Calculated properties

When ordered Zr0.5Ti1.5Mo3Cr in R3m (lattice fixed to that of Hf3ZrMo6Cr2) is calculated with PBEsol, the lowest optical phonon frequency at Γ (imaginary shown as negative) is 103.1 cm⁻¹. When monoclinic Cu2GeS3 in Cc is calculated with HSE06, the calculated bandgap energy is 1.3 eV. In the lab, Cu2GeS3 (Cc) shows a band gap of 1.59 eV (exciton photoluminescence). When the Rh-Cu-Al compound Rh2CuAl5 in Pm is calculated with LDA, the mean density of states in a window of roughly ±0.2 eV centred on EF is 0.274 states/eV per atom. We ran r2SCAN on the Mo-W-Ru compound Mo4WRu3 in P4/mmm (lattice fixed to that of Ti4WRu3) and found that its average nearest-neighbour interatomic distance is 2.662 Å and its average distance from the Mo site to its first coordination shell is 2.792 Å.